Q: What does r2SCAN meta-GGA give for rhombohedral Cd₂Sc₂C [R-3m, No. 166]?
A: The zz component of the Sc electric-field-gradient tensor in its principal axis system is 0.23 ×10²¹ V/m², the EFG asymmetry (Sc) is 0.00, the magnitude of e²qQ/h at the Sc site is 1.20 MHz, the highest nuclear quadrupole resonance frequency of scandium is 0.257 MHz, the zz component of the Cd electric-field-gradient tensor in its principal axis system is -8.09 ×10²¹ V/m² and the EFG asymmetry (Cd) is 0.00.

Task: estimate the r2SCAN meta-GGA result for hexagonal Rh₃Ca₂Si [P6₃/mmc, No. 194].
Answer: zz component of the Si electric-field-gradient tensor in its principal axis system -2.36 ×10²¹ V/m² and EFG asymmetry (Si) 0.00

Q: What does r2SCAN meta-GGA give for tetragonal CuPdIrLa₂ [P4/nmm, No. 129]?
A: The zz component of the Pd electric-field-gradient tensor in its principal axis system is -9.15 ×10²¹ V/m², the EFG asymmetry (Pd) is 0.00, the magnitude of e²qQ/h at the Pd site is 146 MHz, the highest nuclear quadrupole resonance frequency of palladium is 43.8 MHz, the zz component of the Cu electric-field-gradient tensor in its principal axis system is 1.68 ×10²¹ V/m² and the EFG asymmetry (Cu) is 0.00.

Task: estimate the r2SCAN+rVV10 result for MgBeTe2 [Pmn21].
Answer: zz component of the Mg electric-field-gradient tensor in its principal axis system -0.27 ×10²¹ V/m², EFG asymmetry (Mg) 0.24, magnitude of e²qQ/h at the Mg site 1.29 MHz, highest nuclear quadrupole resonance frequency of magnesium 0.383 MHz, zz component of the Be electric-field-gradient tensor in its principal axis system -0.063 ×10²¹ V/m² and EFG asymmetry (Be) 0.00

Q: What does r2SCAN+rVV10 give for monoclinic BiTlNa₂Se₄ [P2/m, No. 10]?
A: The zz component of the Tl electric-field-gradient tensor in its principal axis system is 3.57 ×10²¹ V/m², the EFG asymmetry (Tl) is 0.65, the zz component of the Bi electric-field-gradient tensor in its principal axis system is 3.19 ×10²¹ V/m², the EFG asymmetry (Bi) is 0.26, the magnitude of e²qQ/h at the Bi site is 32.5 MHz and the highest nuclear quadrupole resonance frequency of bismuth is 5.39 MHz.

Task: estimate the r2SCAN meta-GGA result for orthorhombic Sc₄GeCBi [Cmcm, No. 63].
Answer: zz component of the Ge electric-field-gradient tensor in its principal axis system -4.19 ×10²¹ V/m², EFG asymmetry (Ge) 0.04, magnitude of e²qQ/h at the Ge site 19.8 MHz, highest nuclear quadrupole resonance frequency of germanium 3.31 MHz, zz component of the C electric-field-gradient tensor in its principal axis system 0.56 ×10²¹ V/m² and EFG asymmetry (C) 0.04

Q: What does r2SCAN meta-GGA give for orthorhombic Pu₂NiBaN₄ [Cmcm, No. 63]?
A: The zz component of the Ba electric-field-gradient tensor in its principal axis system is 13.7 ×10²¹ V/m², the EFG asymmetry (Ba) is 0.59, the magnitude of e²qQ/h at the Ba site is 78.3 MHz, the highest nuclear quadrupole resonance frequency of barium is 41.4 MHz, the zz component of the Ni electric-field-gradient tensor in its principal axis system is 4.82 ×10²¹ V/m² and the EFG asymmetry (Ni) is 0.19.

Q: What does r2SCAN meta-GGA give for Ti5Ta2Al2 [C2/m]?
A: The zz component of the Ta electric-field-gradient tensor in its principal axis system is 6.92 ×10²¹ V/m², the EFG asymmetry (Ta) is 0.49, the magnitude of e²qQ/h at the Ta site is 531 MHz, the highest nuclear quadrupole resonance frequency of tantalum is 111 MHz, the zz component of the Al electric-field-gradient tensor in its principal axis system is 0.96 ×10²¹ V/m² and the EFG asymmetry (Al) is 0.14.

Task: estimate the r2SCAN meta-GGA result for orthorhombic TiScCuS₄ [Imma, No. 74].
Answer: zz component of the Cu electric-field-gradient tensor in its principal axis system 0.17 ×10²¹ V/m², EFG asymmetry (Cu) 0.08, magnitude of e²qQ/h at the Cu site 0.915 MHz, highest nuclear quadrupole resonance frequency of copper 0.458 MHz, zz component of the Sc electric-field-gradient tensor in its principal axis system 0.95 ×10²¹ V/m² and EFG asymmetry (Sc) 0.33

Q: What does r2SCAN meta-GGA give for ScHf2Zr3N6 [C2/m]?
A: The zz component of the Sc electric-field-gradient tensor in its principal axis system is -0.42 ×10²¹ V/m², the EFG asymmetry (Sc) is 0.52, the magnitude of e²qQ/h at the Sc site is 2.22 MHz, the highest nuclear quadrupole resonance frequency of scandium is 0.462 MHz, the zz component of the Hf electric-field-gradient tensor in its principal axis system is 2.26 ×10²¹ V/m² and the EFG asymmetry (Hf) is 0.37.

Q: What does r2SCAN+rVV10 give for monoclinic Sc₂Br₂Cl [C2/m, No. 12]?
A: The zz component of the Cl electric-field-gradient tensor in its principal axis system is -1.47 ×10²¹ V/m², the EFG asymmetry (Cl) is 0.60, the magnitude of e²qQ/h at the Cl site is 2.91 MHz and the highest nuclear quadrupole resonance frequency of chlorine is 1.54 MHz.

Task: estimate the r2SCAN meta-GGA result for cubic SnAu₄Sb [F-43m, No. 216].
Answer: zz component of the Sn electric-field-gradient tensor in its principal axis system 0.00 ×10²¹ V/m² and zz component of the Sb electric-field-gradient tensor in its principal axis system 0.00 ×10²¹ V/m²

Q: What does r2SCAN meta-GGA give for Cr4InGeN2 [P-6m2]?
A: The zz component of the In electric-field-gradient tensor in its principal axis system is -19.4 ×10²¹ V/m², the EFG asymmetry (In) is 0.00, the magnitude of e²qQ/h at the In site is 363 MHz, the highest nuclear quadrupole resonance frequency of indium is 60.4 MHz, the zz component of the Ge electric-field-gradient tensor in its principal axis system is -15.4 ×10²¹ V/m² and the EFG asymmetry (Ge) is 0.00.

Q: What does r2SCAN meta-GGA give for orthorhombic AlAuZr [Pnma, No. 62]?
A: The zz component of the Zr electric-field-gradient tensor in its principal axis system is -5.57 ×10²¹ V/m², the EFG asymmetry (Zr) is 0.08, the magnitude of e²qQ/h at the Zr site is 23.7 MHz, the highest nuclear quadrupole resonance frequency of zirconium is 7.10 MHz, the zz component of the Al electric-field-gradient tensor in its principal axis system is 1.88 ×10²¹ V/m² and the EFG asymmetry (Al) is 0.06.

Q: What does r2SCAN meta-GGA give for wulfenite (lead molybdate) [I4₁/a, No. 88]?
A: The zz component of the Pb electric-field-gradient tensor in its principal axis system is -3.81 ×10²¹ V/m², the EFG asymmetry (Pb) is 0.00, the zz component of the Mo electric-field-gradient tensor in its principal axis system is 4.67 ×10²¹ V/m², the EFG asymmetry (Mo) is 0.00, the magnitude of e²qQ/h at the Mo site is 2.48 MHz and the highest nuclear quadrupole resonance frequency of molybdenum is 0.745 MHz.
In the lab, it shows a quadrupole coupling of 2.03 MHz (for Mo, for ⁹⁵Mo).

Q: What does r2SCAN meta-GGA give for WCo2Rh [Amm2]?
A: The zz component of the Rh electric-field-gradient tensor in its principal axis system is 3.43 ×10²¹ V/m² and the EFG asymmetry (Rh) is 0.97.